Calculated properties

Formula  Symmetry  Case  Theory  Result  measured
trigonal VWS₂Se₂  P3m1  +3% equibiaxial strain in (0001), other strain components zero  r2SCAN+rVV10  theoretical band gap 0.00 eV  -
Ba2TiRuO6  Fm-3m  -  MACE-MPA-0 (machine-learned potential)  bulk modulus 168 GPa  -
trigonal NbTaCN  P3m1  uniaxial strain ∥ [0001]: +2.4%, transverse dimensions constant  PBEsol  density of states within about 0.2 eV of the Fermi level 0.533 states/eV per atom; mean Fermi velocity 3.704 10⁵ m/s; energy relative to the unstrained cell 15.27 meV/atom; uniaxial stress, positive in tension 18.48 GPa  -
trigonal BVC₂  P3m1  -  PBEsol  density of states within about 0.2 eV of the Fermi level 0.463 states/eV per atom  -
hexagonal ZrN  P6₃/mmc  -  PET-OMAD-S (machine-learned potential)  formation energy -1.94 eV per atom  ZrN (Fm-3m): formation enthalpy = -372 kJ/mol (298 K)
orthorhombic SiCO₄  Cmmm  -  rev-vdW-DF2  formation energy -1.07 eV per atom  -
FeB-type TiSi  Pnma  -  PBEsol  density of states within about 0.4 eV of the Fermi level 0.402 states/eV per atom  -
zinc-blende InP  F4̄3m  -  LDA  bulk modulus 71 GPa  bulk modulus = 72.9 GPa